rock-salt LiCl in Fm-3m by AM05 -> volume 16.8 Å³/atom; vs experiment: volume 17.00 Å³/atom (diffraction)
γ-CuTi-type ZrAg by revTPSS -> volume 19.5 Å³/atom; vs experiment: volume 19.85 Å³/atom (diffraction)